crystal; space group; experimental value; functional; average volume per atom [A^3/atom]
Ca2MoO4; Pbca; -; r²SCAN+U+rVV10; 13.1
CuLuS3Sr; Cmcm; volume = 21.15 Å³/atom (298 K, diffraction); r2SCAN; 21.1
MoZn6; Fm-3m; -; r2SCAN; 15.8
ditellurium pentoxide; P21; volume = 13.85 Å³/atom (diffraction); HSE06+D3; 13.6
Al2Tc; Cmcm; -; r2SCAN; 14.3
Mg2GeSiN4; I-42m; -; HSE06; 11.0
Ag16In15GaSe16S16; C2; -; HSEsol; 25.2
Sb2Sc3Se; P-3m1; -; r2SCAN; 23.7
β-BaCu2S2; -; BaCu2S2 (Pnma): volume = 19.67 Å³/atom (diffraction); r2SCAN; 19.1
Ba7Na3Pt2; Cmmm; -; r2SCAN; 50.8
Mo3Rh4; P21/m; -; r2SCAN; 14.4
AuCd2; Fm-3m; -; r2SCAN; 22.9